First-principles data

crystal  symmetry  case  method  result  observed
tetragonal ordered Mg0.5Zn0.5O  P-4m2, tetragonal  (001) in-plane biaxial strain of -3%  DFT-PBEsol  calculated smallest direct gap 1.615 eV  Mg0.5Zn0.5O (alloy, P63mc): band gap 4.5 eV (film)
monoclinic ordered Ga0.25Sc0.25In0.5N  Cm, monoclinic  (100) biaxial strain, ε∥ = +2%, ε⊥ = 0  DD-r²SCANH  calculated smallest direct gap 2.394 eV  -
trigonal Mg5HgS2Te4  P3m1, trigonal  -  hybrid DFT (HSE06)  calculated smallest direct gap 1.543 eV  -
rhombohedral CO2 (carbon dioxide)  R-3m, rhombohedral  P = 6 GPa  rSCAN  calculated smallest direct gap 8.044 eV  -
tetragonal Ba2InO3Br  P4/nmm, tetragonal  (001) in-plane biaxial strain of +2%  DFT-PBEsol  calculated smallest direct gap 2.251 eV  -
AgCNS  Pnnm  +0.75% biaxial strain in the (001) plane  DFT (r2SCAN)  calculated smallest direct gap 2.720 eV  -
orthorhombic CsZnI3  Cmc21, orthorhombic  P = 6 GPa  hybrid DFT (HSE06)  calculated smallest direct gap 3.658 eV  -
ZnWN2  P63/mmc  -  DFT (r2SCAN)  calculated smallest direct gap 1.785 eV  -
tetragonal SiS2 (silicon(IV) sulfide)  P42/nmc, tetragonal  -  TASK  calculated smallest direct gap 2.972 eV  -
In4Al2As3Sb3  P3m1  on the lattice of In4Al2P3Sb3  hybrid DFT (HSE06)  calculated smallest direct gap 0.348 eV  -
Ca3SnF2  Cmcm  -0.8% biaxial strain in the (001) plane  hybrid DFT (HSE06)  calculated smallest direct gap 1.449 eV  -
zinc-blende SiGe  F-43m  +2.4% biaxial strain in the (110) plane  hybrid DFT (HSE06)  calculated smallest direct gap 1.913 eV; energy relative to the unstrained cell 15.22 meV/atom; mean in-plane stress, positive in tension 4.493 GPa  -